Calculated properties

[GGA-PBEsol] In₂AlAs₂Sb [P3m1], -2.4% biaxial strain in (0001), no Poisson relaxation (remark: without LO-TO splitting): highest Γ-point phonon frequency = 351 cm⁻¹
[GGA-PBEsol] GdScO₃ (gadolinium scandium oxide) [P3m1], at the lattice parameters of GdLuO₃: average nearest-neighbor distance ⟨d_NN⟩ = 2.172 Å, ⟨d_NN⟩ (Sc site, 4-fold coordination) = 2.090 Å
[GGA-PBE] orthorhombic palladium monogermanide: unit-cell parameter a = 5.876 Å, lattice constant b = 3.558 Å, unit-cell edge length c = 6.347 Å, ρ_calc = 8.963 g/cm³, average nearest-neighbor distance ⟨d_NN⟩ = 2.522 Å, shortest Pd–X distance (X in the first shell) = 2.522 Å; vs experimental value: a = 5.782, b = 3.481, c = 6.259 Å (on the paper's own axes)
[GGA-PBE] ordered Ga₀.₅Al₀.₅Sb [P3m1]: calculated E_gap = 0.40 eV